Calculated properties

| formula | symmetry | case | theory | remark | result | expt. |
|---|---|---|---|---|---|---|
| BeZn₂Se₂Te | P3m1 | - | HSE06 hybrid DFT | - | calculated band gap Eg 2.4 eV | - |
| Y₂AlInI₈ (yttrium aluminum indium iodide) | P1̄ | - | r²SCAN+rVV10 | doubtful | electron effective mass 0.90 m₀ | - |
| Ga₂O₃ (gallia) | Pnma | - | HISS | doubtful: the cells may differ in a second way, such as a distortion that only some of them made, so their differences needn't come from the stated change | calculated band gap Eg 4.4 eV | Ga2O3 (C2/m): band gap = 4.9 eV (direct) |
| CuCdAlS₃ (copper cadmium aluminum sulfide) | Cm | +1% biaxial strain in the (001) plane | optB88-vdW | - | total energy per atom referenced to zero strain 1.134 meV/atom; average in-plane stress (σxx + σyy)/2 (tensile > 0) 0.836 GPa | - |
| Hg₄SeTe₃ | Pmm2 | - | HSE06 hybrid DFT | - | cell volume per atom 34 A^3/atom | - |
| Ti2SiGe | Pm | - | r2SCAN meta-GGA | - | density of states N(E) averaged over approximately EF ± 0.4 eV 0.458 states/eV per atom; max. Γ phonon freq. (computed cell) 411.3 cm⁻¹; energy of mixing ΔE_mix (reference states: TiSi and TiGe, both in space group Cmcm) 12.71 meV/atom | - |
| Y₄S (yttrium sulfide) | R3̄m | - | r2SCAN meta-GGA | without LO-TO splitting | highest-frequency Γ mode without LO–TO splitting 296 cm⁻¹ | - |
| wurtzite-derived Zn₂PN₃ | - | - | r2SCAN meta-GGA | - | cell parameter a 9.329 angstrom; unit-cell edge length b 5.448 angstrom; lattice parameter c 4.931 angstrom; crystal density 5.400 g cm⁻³; ⟨dNN⟩ 1.756 angstrom | a = 9.418, b = 5.44, c = 4.948 Å (powder X-ray diffraction, on the paper's own axes) |